First-principles data

V4W3Cr [P4/mmm] | HISS | density of states N(E) averaged over approximately E_F ± 0.4 eV 0.767 states/eV per atom
TiCo2Al2 [R3m], Mn_Co defect (next to 6 Al and 6 Co), 1 in 14 | PBEsol | density of states N(E) averaged over approximately E_F ± 0.4 eV 0.991 states/eV per atom | spin polarization near E_F -12.22 % | total spin moment m_s of the cell 9.535 μB | largest on-site spin moment 2.635 μB
MgPt6Al [P4/mmm] | r²SCAN+rVV10 | density of states N(E) averaged over approximately E_F ± 0.4 eV 0.645 states/eV per atom
Pt5Ag6 [Cm], V_Ag^{0} defect (site 6 of 6), 33-atom cell | r²SCAN | density of states N(E) averaged over approximately E_F ± 0.4 eV 0.525 states/eV per atom
NP-LaPdSn | r²SCAN-L | density of states N(E) averaged over approximately E_F ± 0.4 eV 0.697 states/eV per atom
Ca2Pd3Si [R-3m], V_Pd^{0} defect, 24-atom cell | r²SCAN | density of states N(E) averaged over approximately E_F ± 0.4 eV 0.339 states/eV per atom
Ba3RuFe2O9 [P-3m1] | r²SCAN | density of states N(E) averaged over approximately E_F ± 0.4 eV 0.198 states/eV per atom | spin polarization near E_F 40.78 % | largest on-site spin moment 3.678 μB
ordered Hf2.5Zr0.5CN2 [P-3m1] | HSE06 | density of states N(E) averaged over approximately E_F ± 0.4 eV 0.208 states/eV per atom
Sc4SbTe4 [C2/m] | r²SCAN | density of states N(E) averaged over approximately E_F ± 0.4 eV 0.376 states/eV per atom
Sc2Rh3Ga [P-3m1], V_Rh^{0} defect (next to 3 Ga and 5 Sc), 36-atom cell | optB88-vdW | density of states N(E) averaged over approximately E_F ± 0.4 eV 0.374 states/eV per atom
CrCuAl2 [P4/mmm] | r²SCAN (remark: doubtful: it relaxed to a cell whose proportions differ from the given one's by over 8%) | density of states N(E) averaged over approximately E_F ± 0.4 eV 0.462 states/eV per atom | spin polarization near E_F 15.66 % | largest on-site spin moment 2.687 μB
TiAu4 [I4/m], Hf_Au defect, 25% Hf | WC | density of states N(E) averaged over approximately E_F ± 0.4 eV 0.771 states/eV per atom
BaAuIn2Si [I4mm] | rev-vdW-DF2 | density of states N(E) averaged over approximately E_F ± 0.4 eV 0.367 states/eV per atom
Ga7AlN5As3 [P1] | SCAN+rVV10 | density of states N(E) averaged over approximately E_F ± 0.4 eV 0.079 states/eV per atom
V2WSi2 [P4/mbm], Ge substituting for Si, 1 in 12 | rMS-RPBEl | density of states N(E) averaged over approximately E_F ± 0.4 eV 0.733 states/eV per atom
ReAgF6 [R-3], Ag_i^{0} defect, 32-atom cell | PBEsol (remark: doubtful) | density of states N(E) averaged over approximately E_F ± 0.4 eV 0.478 states/eV per atom | spin polarization near E_F 99.95 % | total spin moment m_s of the cell 9 μB
MgRh2PdB [P4/mmm], V_B^{0} defect, 30-atom cell | r²SCAN | density of states N(E) averaged over approximately E_F ± 0.4 eV 0.840 states/eV per atom
BaPd2P4 [I4/mmm], S_P defect, 1 in 16 | PBEsol | density of states N(E) averaged over approximately E_F ± 0.4 eV 0.276 states/eV per atom
TiNbSi2As2 [P4mm], Nb_Ti^{0} defect, 24-atom cell | HSE06 | density of states N(E) averaged over approximately E_F ± 0.4 eV 0.227 states/eV per atom
L12 Mn3Ge | HSE06 | density of states N(E) averaged over approximately E_F ± 0.4 eV 0.678 states/eV per atom | spin polarization near E_F -65.44 % | largest on-site spin moment 3.918 μB; vs experiment: ordered moment = 0.87 μB (powder, for Mn, saturation magnetisation per Mn)
Fe2Co3Sb4 [Cm] | PBEsol | density of states N(E) averaged over approximately E_F ± 0.4 eV 0.758 states/eV per atom | spin polarization near E_F -19.96 % | largest on-site spin moment 2.433 μB
PdSn4 [C2/m] | optB88-vdW | density of states N(E) averaged over approximately E_F ± 0.4 eV 0.447 states/eV per atom
LaZrSi [P4/nmm], Nb_Zr defect, 1 in 8 | r²SCAN | density of states N(E) averaged over approximately E_F ± 0.4 eV 1.055 states/eV per atom
melanothallite (Cu2OCl2) | LDA | density of states N(E) averaged over approximately E_F ± 0.4 eV 0.698 states/eV per atom
ScBiS2 [C2/c] | BEEF-vdW | density of states N(E) averaged over approximately E_F ± 0.4 eV 0.139 states/eV per atom
ordered FeS0.5Te0.5 [P4mm] | rev-vdW-DF2 | density of states N(E) averaged over approximately E_F ± 0.4 eV 0.852 states/eV per atom
Y2Ge3 [Immm], Y_i^{0} defect, 25-atom cell | LDA | density of states N(E) averaged over approximately E_F ± 0.4 eV 0.466 states/eV per atom
Heusler MnFe2Al [Fm-3m], Pb_Al defect, 1 in 8 | HSEsol (remark: not the ground state) | density of states N(E) averaged over approximately E_F ± 0.4 eV 0.403 states/eV per atom | spin polarization near E_F -34.07 % | total spin moment m_s of the cell 64.73 μB | largest on-site spin moment 3.139 μB
Pt8In2P [Cmmm] | HISS | density of states N(E) averaged over approximately E_F ± 0.4 eV 0.351 states/eV per atom
Ba2CaRuO6 [I4/m], S substituting for O (site 1 of 2), 16.7% S | PBEsol (remark: not the ground state) | density of states N(E) averaged over approximately E_F ± 0.4 eV 0.455 states/eV per atom | spin polarization near E_F 52.25 % | total spin moment m_s of the cell 1.997 μB | largest on-site spin moment 0.979 μB
Sr3Pd7Si2 [C2/m], V_Si^{0} defect, 36-atom cell | r²SCAN | density of states N(E) averaged over approximately E_F ± 0.4 eV 0.355 states/eV per atom
SrPd12 [Immm] | HSE06 | density of states N(E) averaged over approximately E_F ± 0.4 eV 0.906 states/eV per atom